Computed values

Crystal; Space group; Functional; V/N [Å³/atom]; expt.
tetragonal Ruddlesden–Popper La4310; -; r2SCAN; 12.1; La4Ni3O10 (Cmce): volume = 12.16 Å³/atom (diffraction)
IrGe; Pnma; r2SCAN; 15.7; volume = 15.37 Å³/atom (diffraction)
tetragonal MgV4Ru5; #123; r2SCAN; 13.7; -
hexagonal Pt2B; #194; r2SCAN; 12.8; -
tetragonal Ti4GeSb2; #140; r2SCAN; 19.0; -
Tm3InO; Pm-3m; r²SCAN+rVV10; 20.0; -
Rh4GaGe3; R3; r²SCAN+rVV10; 14.1; -
triclinic HgIn6Te4; #2; r²SCAN+rVV10; 30.4; -
NiSbSe; P213; r²SCAN+rVV10; 18.7; volume = 18.79 Å³/atom (diffraction)
monoclinic CuBeGaSe3; #8; r2SCAN; 20.2; -
orthorhombic ordered Ga0.5Al0.5I2; #52; HSE06; 47.7; -
orthorhombic Rb6Si10O23; #38; r2SCAN; 15.8; volume = 15.73 Å³/atom (diffraction)
CuGa2AsS2; I-4m2; r²SCAN+rVV10; 19.7; -
MnAu4; I4/m; r2SCAN; 17.1; -
orthorhombic PrAsTe; #62; r2SCAN; 28.0; volume = 26.90 Å³/atom (153 K, diffraction)
orthorhombic SrPdAu; #74; r2SCAN; 21.4; -
monoclinic AgAl3As2Te2; #8; r2SCAN; 26.5; -
orthorhombic K4GeSe4; #62; r²SCAN+rVV10; 32.4; -
cubic Fe4Zn9; #217; r2SCAN; 13.5; -
cubic ZrAuIn; #216; HSE06; 22.4; -
orthorhombic La2InTe; #63; r²SCAN+rVV10; 33.3; -
CuScTe2; R3m; r2SCAN; 26.4; -
zircon (ZrSiO4); -; r²SCANh; 10.9; volume = 10.94 Å³/atom (diffraction)
orthorhombic CaPtP; #26; r²SCAN+rVV10; 19.5; -
Nb3Se5Br7; P21/m; r²SCAN+rVV10; 27.2; -
trigonal Pb2Se3; #164; optB86b-vdW; 27.9; -
Cs3SbS3; P213; r²SCAN+rVV10; 38.1; -
cubic CoSnGe; #216; r2SCAN; 17.0; -
tetragonal Ag3Sn; #139; r2SCAN; 18.9; Ag3Sn (Pmmn): volume = 18.49 Å³/atom (diffraction)
orthorhombic HgCd2S3; #44; r2SCAN; 25.6; -
YIr2Ga2; P4/nmm; r2SCAN; 17.9; -
InAlS3; P61; r2SCAN; 23.8; -